Computed values

(100)-oriented polar orthorhombic zirconium dioxide surface, 10.5-Å-thick slab
functional: r2SCAN
electron affinity: 3.60 eV
lab value: ZrO2 (phase not stated): electron affinity 2.5 eV

BiSbSe2Te (R3m), sheet, 2 layers
functional: HSE06@PBE
electron affinity: 4.52 eV

(100)-oriented orthorhombic ordered Si<sub>0.5</sub>Sn<sub>0.5</sub> surface (Pmm2, no. 25), 6.4 Å layer with hydrogen surface passivation
functional: r2SCAN
electron affinity: 3.27 eV

BiSb<sub>3</sub>Se<sub>2</sub>Te<sub>4</sub>, isolated sheet
functional: HSE06
electron affinity: 4.38 eV

(111)-oriented antifluorite magnesium plumbide surface, 8.0-Å-thick slab
functional: r2SCAN
electron affinity: 3.09 eV

(110)-oriented magnesia surface, 12.0-Å-thick slab
functional: PBE
electron affinity: 2.57 eV
lab value: MgO (Fm-3m): electron affinity 0.85 eV

(11-20)-oriented rhombohedral BAlAsSb surface (R3m, no. 160), 3.9-Å-thick slab
functional: PBE+rVV10L
electron affinity: 4.03 eV

InSbSeSTe, isolated sheet
functional: PBEsol
remark: doubtful
electron affinity: 5.10 eV

tungstenite (tungsten disulphide) (P6<sub>3</sub>/mmc, no. 194), isolated sheet, 3 monolayers
functional: rev-vdW-DF2
electron affinity: 4.22 eV
lab value: WS2 (R3m): electron affinity 3.62 eV (film, 1 layer, inverse photoemission with UPS)

(110)-oriented aluminum antimonide surface, 11.0-Å-thick slab
functional: PBE
electron affinity: 4.26 eV
lab value: electron affinity 3.65 eV (single crystal, (110) face, photoelectric threshold minus gap)

Ga2AsSb, (11-20) film, about 8 Å thick ({110} on the underlying cubic axes), with N for the outermost As
functional: PBEsol+D3(BJ)
electron affinity: 4.25 eV

(110)-oriented zinc(II) selenide surface, 10.0-Å-thick slab
functional: PBE
electron affinity: 3.78 eV
lab value: electron affinity 4.12 eV ((110) face, photoemission ionisation energy minus band gap)

(11-20)-oriented trigonal ordered Sc<sub>0.5</sub>Al<sub>0.5</sub>N surface (P3m1, no. 156), 8.3-Å-thick slab
functional: PBE
electron affinity: 2.17 eV

(11-20)-oriented trigonal lanthanum yttrium oxide surface (P-3m1, no. 164), 5.6-Å-thick slab
functional: r2SCAN
remark: doubtful: the cell's symmetry or starting geometry may have kept it from a lower structure
electron affinity: 1.12 eV

(110)-oriented chalcopyrite copper indium diselenide surface (I-42d, no. 122), 8.2-Å-thick slab
functional: PBEsol
electron affinity: 4.38 eV
lab value: CuInSe2 (chalcopyrite, I-42d): electron affinity 4.58 eV (300 K)

Sr2F3Cl (R3m), (11-20) surface, 4.2 Å film
functional: PBE+D3(BJ)
electron affinity: 1.65 eV

(111)-oriented germanium surface, 19.5 Å layer with hydrogen surface passivation
functional: LDA
electron affinity: 4.19 eV

rock-salt SrO (Fm-3m), (001) surface, 15.4 Å film
functional: r2SCAN
electron affinity: 0.75 eV
lab value: SrO (Fm-3m): electron affinity 1 eV

InBiBr6, sheet
functional: PBEsol
electron affinity: 4.16 eV

β-magnesium dichloride, isolated sheet, 3 monolayers
functional: rSCAN
electron affinity: 1.99 eV

rhombohedral antimony tribromide (R-3, no. 148), isolated sheet, 3 monolayers
functional: r²SCAN+D3(BJ)
electron affinity: 3.91 eV

(001)-oriented sodium sulphate-V surface, 6.2-Å-thick slab
functional: HSE06@PBE
electron affinity: 1.91 eV

(100)-oriented monoclinic zinc metastannate surface (C2/m, no. 12), 12.6-Å-thick slab
functional: PBE
electron affinity: 5.54 eV

MnP<sub>2</sub>SnSe<sub>4</sub>S<sub>2</sub>, isolated sheet
functional: r2SCAN
electron affinity: 3.92 eV

α-lead monoxide, isolated sheet, 4 monolayers
functional: HSE06@PBE
electron affinity: 2.56 eV

rhombohedral SnSb<sub>2</sub>Te<sub>4</sub> (R-3m, no. 166), isolated sheet, 1-layer
functional: vdW-DF2
electron affinity: 4.36 eV

(11-20)-oriented norsethite BaMgC<sub>2</sub>O<sub>6</sub> surface (R-3m, no. 166), 5.0-Å-thick slab
functional: LDA
electron affinity: 2.87 eV

1T-HfS2 (P-3m1), sheet, 2 layers
functional: LDA
electron affinity: 5.47 eV

WSSe (Cm), sheet, 3 layers
functional: PBE+D3(BJ)
remark: doubtful
electron affinity: 3.91 eV

ordered Sn<sub>0.5</sub>Si<sub>0.5</sub>O<sub>2</sub>, (010)-oriented slab, film thickness ca. 9 Å, Miller indices {100} in the underlying tetragonal lattice, Se substitution at the outermost O positions
functional: PBEsol
electron affinity: 4.82 eV

tetragonal RuHfSr2O6 (I4/m), (100)-oriented surface, thickness t = 5.6 Å
functional: PW91
electron affinity: 3.68 eV

monoclinic ordered Sn<sub>0.5</sub>Ge<sub>0.5</sub>Sb<sub>2</sub>Te<sub>4</sub> (P2/m, no. 10), isolated sheet, 1-layer
functional: HSE06@PBE
electron affinity: 4.00 eV